Computed values

Crystal & Symmetry & Case & Method & Remark & Calculated energy gap [eV] & measured \\
\hline
ZnTe & F-43m & - & r²SCAN+D4 & - & 1.86 & band gap 2.39 eV (2 K) \\
Mn₂Fe₃Ni₇ & Fmmm & - & PBEsol & - & 0.00 & - \\
TlAlPAs & P3m1 & on the lattice of InAlPAs & HSE06 & - & 0.47 & - \\
Cd2HgS2Se & P3m1 & at 1.5 GPa & HSE06@PBE & - & 1.00 & - \\
YScSi₂O₇ & C2 & +1.6% biaxial strain in the (100) plane & HSEsol & - & 6.63 & - \\
TaNbO₅ & Pmm2 & - & PBEsol & - & 1.92 & - \\
CuAu-ordered GaP₀.₅As₀.₅ & - & - & HSE06 & - & 1.50 & GaP0.5As0.5 (alloy, F-43m): band gap 2.0 eV (300 K) \\
PbHfO₂S & P4/mmm & - & HSE06 & - & 2.12 & - \\
B1 PbSe & - & - & GW (G0W0@PBE) & - & 0.50 & band gap 0.28 eV (cubic) \\
HfSn₃Se₈ & P3̄m1 & -2.4% biaxial strain in the (0001) plane & HSE06@PBE & doubtful: the step to a band edge, which was taken from another method's bands, may not hold here & 0.57 & - \\
HfO₂ & Pca2₁ & - & HSE06@PBE & - & 6.30 & HfO2 (monoclinic, P21/c): band gap 5.7 eV \\
BaTiO₃ & P4mm & on the lattice of PbTiO3 & PBE & - & 1.97 & unstrained BaTiO3 (tetragonal, P4mm): band gap 3.3 eV \\
zinc-blende ScN & - & - & PBE0 & - & 4.33 & ScN (Fm-3m): band gap 0.9 eV \\
SnSSe & C2/m & +2% uniaxial strain along [010], other dimensions held & GW (G0W0@PBEsol) & - & 1.11 & SnSSe (alloy, P-3m1): band gap 1.59 eV (nanostructure, diffuse reflectance) \\
NaMgSb & P4/nmm & on the lattice of NaMgBi & HSE06 & - & 1.67 & - \\
VRuS₄ & P2₁/c & at 5 GPa & PBE & - & 0.00 & - \\
TiS2 & - & sheet & GFN1-xTB (tight binding) & - & 0.49 & - \\
HfSn₂S₅Se & P3m1 & - & PBE0@PBE & - & 2.27 & - \\
MgCu₃S₂Se₂ & P3m1 & - & PBE & - & 0.00 & - \\
In3PAsBi & Pm & +0.8% biaxial strain in the (001) plane & PBEsol & - & 0.00 & - \\
TiGe & F-43m & - & GW (G0W0@PBEsol) & - & 0.39 & - \\
BaMgF₂Br₂ & Cm & - & GLLB-SC & - & 7.26 & - \\
Cr₃RuAs₄ & P2/m & - & r²SCAN & - & 0.00 & - \\
Ga₂B₂N₃As & Pmm2 & at 4 GPa & HSE06@PBE & - & 1.85 & - \\
hollandite KIr₄O₈ & I4/m & +2% uniaxial strain along [001] & PBE & - & 0.00 & - \\
inverse Heusler Fe₂NiSi & - & at 5 GPa & LDA & - & 0.00 & - \\
SrIn₂ & P6₃/mmc & +1% uniaxial strain along [1-100] & PW91 & - & 0.00 & - \\
Sr₂HfSnO₆ & Fm3̄m & at 3 GPa & PW91 & - & 4.27 & - \\
Ti₇Nb₂ & P6̄m2 & - & PBE & - & 0.00 & - \\
GeSi₅C₆ & P31m & +1% biaxial strain in the (10-10) plane & GW (G0W0@PBE) & - & 3.09 & - \\
BaSr₂Pb₃O₉ & P3̄m1 & - & HSE06 & - & 0.00 & - \\
W₂IrPt & Pmm2 & -1.5% biaxial strain in the (100) plane & PBEsol & - & 0.00 & - \\